Calculated properties

Sr2ZnCd3Al2Si2 in C2 by SG4 → volume per atom 21.7 A^3/atom
Cd₂TiSe₂S₂ in Fmm2 by r²SCAN → volume per atom 27.5 A^3/atom
Cr₈NiPd in Cmmm by MACE-MPA-0 (machine-learned potential) → volume per atom 12.1 A^3/atom
CsLiPtF₆ in P312 by HSE → volume per atom 18.3 A^3/atom
Si₃C in R3m, under 5 GPa by GGA-PBEsol → volume per atom 13.6 A^3/atom
CdHgSe₂ in P4/mmm by GGA-PBEsol → volume per atom 22.5 A^3/atom
Mg₂LaPd₂ in Fmmm by HSE03 → volume per atom 21.7 A^3/atom
Zr₃Sn in P6₃/mmc by r2SCAN+rVV10 → volume per atom 22.1 A^3/atom [experiment: Zr3Sn (Pm-3n): volume 22.31 Å³/atom (diffraction)]
Al₇P₂As₄Sb in R3m by r²SCAN → volume per atom 23.1 A^3/atom
Au₂InSn in R3m by PET-OMAD-S (machine-learned potential) → volume per atom 22.5 A^3/atom
SnO in P2₁3 by rev-vdW-DF2 → volume per atom 18.2 A^3/atom [experiment: SnO (P4/nmm): volume 18.13 Å³/atom (296 K, diffraction)]
MgCdSe₂ in P-4m2 by WC → volume per atom 27.1 A^3/atom